According to WC, LiSrZnF<sub>6</sub> [P312] (ε<sub>biax</sub> = +0.75% in the (0001) plane) has a volume of 14 Å³ per atom.

According to Stillinger-Weber (force field), HgZnSTe [R3m] has a volume of 26 Å³ per atom.

At the MACE-MPA-0 (machine-learned potential) level, K<sub>2</sub>AgNbO<sub>4</sub> [I-4] shows a volume of 20 Å³ per atom.

At the optPBE-vdW level, nickel digermanide [Fm-3m] shows a volume of 16 Å³ per atom.

At the mBEEF level, Zr2SnN [R-3m] shows a volume of 17 Å³ per atom.

At the PBEsol level, IrAl<sub>7</sub> [Cmmm] shows a volume of 15 Å³ per atom.

According to PBEsol, AgPt<sub>7</sub>Ge<sub>2</sub> [Cm] has a volume of 16 Å³ per atom.

According to r²SCAN, GaAlB<sub>2</sub>As<sub>4</sub> [Cm] has a volume of 18 Å³ per atom.

At the HISS level, CdZn<sub>4</sub>Se<sub>3</sub>Te<sub>2</sub> [R3m] shows a volume of 26 Å³ per atom.

According to PBEsol, LuScN<sub>2</sub> [C2/m] has a volume of 12 Å³ per atom.

At the rVV10 level, 4Hb-tantalum(IV) sulfide (ε<sub>biax</sub> = -0.5% in the (0001) plane) shows a volume of 20 Å³ per atom. As measured, unstrained TaS2 (Fmm2) has a volume of 35.06 Å³/atom (diffraction).

At the r2SCAN+D3(BJ) level, TaMoS<sub>3</sub>Te [P3m1] (ε<sub>biax</sub> = -1% in the (0001) plane) shows a volume of 20 Å³ per atom.